Simulation summary

Crystal	Symmetry	Case	Functional	Remark	Result	experiment
B4PN3	P-43m	-	PET-OMAD-S (machine-learned potential)	-	modulus of rigidity (Hill average) 239.0 GPa; Young's modulus (Voigt–Reuss–Hill average) 558.1 GPa; frequency of the highest optical mode at Γ in the computed cell 1169 cm⁻¹; formation energy referenced to the F-43m phases of BN and BP 500.1 meV per atom	-
InGaAlAs3(11-20)	P3m1	10.4 Å slab	hybrid DFT (HSE06)	-	CBM depth below vacuum 4.0 eV	-
Pt3Au	C2/c	-	DFT (PBEsol)	-	unit-cell parameter a 9.698 angstrom; b 5.589 angstrom; length of lattice vector c 4.838 angstrom; mass density 20.99 g cm⁻³; mean NN distance 2.766 angstrom; conventional unit cell angle β 109.3 deg	-
MgZnSi2O6	R3	-	rigid-ion Morse (force field)	-	modulus of rigidity (Hill average) 73.38 GPa; Young's modulus (Voigt–Reuss–Hill average) 197.7 GPa; frequency of the highest optical mode at Γ in the computed cell 918.5 cm⁻¹; formation energy referenced to the R32 phases of ZnSiO3 and MgSiO3 -0.184 meV per atom; ν_VRH 0.347; polycrystalline longitudinal sound velocity 8.395 km s⁻¹	-
TiSi	Cmmm	(010) surface, 10.5 Å film	DFT (PBEsol)	doubtful: it includes the strain energy of another functional's geometry	surface energy σ 1.4 J/m2	-
Ru2PtNi	Cm	(010) surface, 5.3 Å film	DFT (PBEsol)	-	calculated bandgap 0.0 eV	-
Ge2SSe	Pmn21	neutral antisite Se on the S sublattice (site 1 of 2), 32-atom simulation cell	HSE06@PBE	doubtful: the k-points may have missed a band edge, or a crossing of bands	calculated largest energy gap near the Fermi level 1.449 eV; calculated ε(lowest unoccupied) − ε(highest occupied) 1.449 eV	undoped Ge2SSe (alloy, Pnma): band gap = 1.38 eV (polarised absorption and photoreflectance)
YSc2In2N5	R3m	neutral N vacancy defect (next to 3 In and 3 Sc), 30-atom simulation cell	DFT (PBE)	-	average displacement of first-nearest-neighbor atoms away from the defect site 0.065 angstrom; largest displacement magnitude among host-lattice atoms 0.152 angstrom	-
TiMo2ReS8	Pmm2	neutral antisite Ti on the Mo sublattice (site 1 of 2), 24 atoms per supercell, pure elements as reference	PBE+D3(BJ)	-	ΔE_f -2.3 eV	-
AgInFe4O8	I-4m2	neutral O self-interstitial, 28-atom simulation cell	WC	-	calculated ε(lowest unoccupied) − ε(highest occupied) 0.000 eV	-
Ti2CSi	Pmm2	neutral Si vacancy, under +0.8% of biaxial strain in the (001) plane (on the ordered crystal's own axes), 32-atom cell	DFT (PBEsol)	-	average displacement of first-nearest-neighbor atoms away from the defect site 0.044 angstrom; largest displacement magnitude among host-lattice atoms 0.150 angstrom	-
ZrTaC2	R-3m	neutral H interstitial defect, 28 atoms per supercell, pure elements as reference	DFT (PBE)	doubtful: it includes the strain energy of another functional's geometry	ΔE_f 1.4 eV	-
MgCdZnO3	P3m1	neutral O vacancy defect (next to 1 Mg and 3 Zn), 24-atom simulation cell	DFT (PBE)	-	calculated ε(lowest unoccupied) − ε(highest occupied) 0.146 eV	-
InAl2P3(11-20)	P3m1	6.0 Å slab	DFT (r2SCAN)	-	ionization potential 5.7 eV	-
KCrS2	R-3m	-	MACE-MPA-0 (machine-learned potential)	-	volume per atom 21 Å³ per atom	volume = 19.99 Å³/atom (diffraction)
strontianite (SrCO3)	Pnma	(001) surface, 4.2 Å film	DFT (PBEsol)	-	surface energy σ 0.6 J/m2	-